First-principles data

| Crystal | Space group | expt. | Method | Bulk modulus [GPa] |
|---|---|---|---|---|
| rhombohedral ScBi2AlO6 | #146 | - | GGA-PBE | 113 |
| CuAu-ordered Ga2AsP | - | - | GGA-PBEsol | 77 |
| monoclinic Pd2Pt2GeSi3 | #6 | - | PET-OMat-S (machine-learned potential) | 149 |
| monoclinic BiSbSe2Te | #10 | BiSbSe2Te (alloy, R-3m): bulk modulus 46.5 GPa (high-pressure X-ray diffraction) | LDA | 45 |
| Al2Ga2SbAs3 | Cmm2 | - | PET-OMat-S (machine-learned potential) | 57 |
| cubic Hf3ZrC4 | #221 | - | r²SCAN | 242 |
| Hf3WAl2C2 | P3m1 | - | PET-OMat-S (machine-learned potential) | 152 |
| monoclinic In4GaAs3Sb2 | #8 | - | MACE-MPA-0 (machine-learned potential) | 46 |
| hexagonal Mg3ZnIn2 | #189 | - | GGA-PBE | 40 |
| monoclinic Hf5CP2N2 | #8 | - | PET-OMat-S (machine-learned potential) | 178 |
| orthorhombic Zn2Ni2TiSiO8 | #44 | - | rigid-ion Morse (force field) | 177 |
| tetragonal ScZr2C3 | #139 | - | PET-OMAD-S (machine-learned potential) | 205 |
| tetragonal Fe5Co4Ni | #123 | - | PET-OMat-S (machine-learned potential) | 168 |
| hexagonal diamond Si | P63/mmc | Si (Fd-3m): bulk modulus 97.9 GPa (diamond anvil XRD) | r²SCAN | 97 |
| simple cubic elemental selenium | #221 | Se (phase not stated): bulk modulus 9.1 GPa (measurement temperature between 1 and 300 K) | AM05 | 79 |
| rhombohedral Mg2CdZnO4 | #166 | - | SevenNet-0 (machine-learned potential) | 154 |
| triclinic Mg4Si3GeN8 | #1 | - | PET-OMat-S (machine-learned potential) | 163 |
| trigonal Au2CuSn3 | #164 | - | PET-OMAD-S (machine-learned potential) | 85 |
| monoclinic NbW2CN2 | #5 | - | PET-OMAD-S (machine-learned potential) | 352 |
| tetragonal Pt3In5Ga | #119 | - | GGA-PBE | 92 |
| D03 TaW3 | - | - | PET-MAD-S 1.6 (machine-learned potential) | 212 |
| L12 AlCu3 | - | - | PET-OMat-S (machine-learned potential) | 120 |
| Sc4InN5 | C2/m | - | PET-MAD-S 1.6 (machine-learned potential) | 189 |
| monoclinic PdPt2Ni12 | #12 | - | EAM (force field) | 178 |
| cubic BaSrZrTiO6 | #216 | - | GGA-PBEsol | 173 |
| trigonal Ti3CN2 | #164 | - | GGA-PBE | 268 |
| TaCrAlC | P-3m1 | - | PET-OMat-S (machine-learned potential) | 171 |
| monoclinic W2MoS5Se | #8 | - | PET-OMat-S+D3(BJ) (machine-learned potential) | 56 |
| rhombohedral AlInGa2O6 | #146 | - | MACE-MPA-0 (machine-learned potential) | 186 |
| triclinic ScInSiGeO7 | #1 | - | GGA-PBE | 139 |
| orthorhombic Au3In2GaSb2 | #25 | - | PET-OMAD-S (machine-learned potential) | 68 |
| PtCdPb | P4/nmm | - | GGA-PBE | 72 |